Task: estimate the PBE+rVV10L result for hexagonal barium cobaltite ((0001)-plane biaxial strain: -1%).
Answer: density of states within about 0.2 eV of the Fermi energy 0.482 states/eV per atom, spin polarisation of the electronic states near the Fermi level -94.18 % and maximum local spin moment 0.771 μ_B
As measured, unstrained BaCoO3 (hexagonal, chains of face-sharing CoO6 octahedra, P63/mmc) has an ordered moment of 0.53 μB (for Co, neutron powder diffraction).

Q: What does LDA give for TiZr2S6 [P-3m1]?
A: The density of states within about 0.2 eV of the Fermi energy is 0.357 states/eV per atom.

Task: estimate the PBEsol result for W4Ti3 [Fmmm] (uniaxial ε_[001] = +1.6%, ε⊥ = 0).
Answer: density of states within about 0.2 eV of the Fermi energy 1.221 states/eV per atom

Task: estimate the r2SCAN result for ordered ZrGa1.5Al1.5 [I-4m2] (+1.6% biaxial strain parallel to (001), zero out-of-plane strain).
Answer: density of states within about 0.2 eV of the Fermi energy 0.258 states/eV per atom

Task: estimate the PBE result for Ba2AsSbS6 [Fm-3m] (at the lattice parameters of Ba2ScSbS6).
Answer: density of states within about 0.2 eV of the Fermi energy 0.427 states/eV per atom

Q: What does PBEsol give for Heusler SnCo2Ti (-1% axial strain in the [110] direction) (remark: doubtful)?
A: The density of states within about 0.2 eV of the Fermi energy is 0.424 states/eV per atom and the spin polarisation of the electronic states near the Fermi level is 33.46 %.

Q: What does PBEsol give for SnNi2Sc2S [R3m] ((0001)-plane biaxial strain: +2%) (remark: doubtful)?
A: The density of states within about 0.2 eV of the Fermi energy is 0.137 states/eV per atom.

Task: estimate the r2SCAN+D3(BJ) result for ordered In0.5Ga0.5As0.5Sb0.5 [R3m] ((0001)-plane biaxial strain: +3%).
Answer: density of states within about 0.2 eV of the Fermi energy 0.072 states/eV per atom

Task: estimate the PBE result for InGaAsBi [Pmm2] ((100)-plane biaxial strain: +1.2%).
Answer: density of states within about 0.2 eV of the Fermi energy 0.135 states/eV per atom, elastic strain energy 1.983 meV atom⁻¹ and mean in-plane stress (negative in compression) 0.755 GPa

Task: estimate the PBE result for LiRuIn2 [Fm-3m].
Answer: density of states within about 0.2 eV of the Fermi energy 0.524 states/eV per atom and ⟨vF⟩ 6.159 10⁵ m/s

Q: What does PBE give for FeCo3PtNi3 [P-4m2]?
A: The density of states within about 0.2 eV of the Fermi energy is 0.986 states/eV per atom, the spin polarisation of the electronic states near the Fermi level is -62.03 % and the maximum local spin moment is 2.686 μ_B.

Q: What does vdW-DF give for Hf2TiSe6 [R-3] (+1.2% uniaxial strain along [11-20]) (remark: doubtful)?
A: The density of states within about 0.2 eV of the Fermi energy is 0.090 states/eV per atom.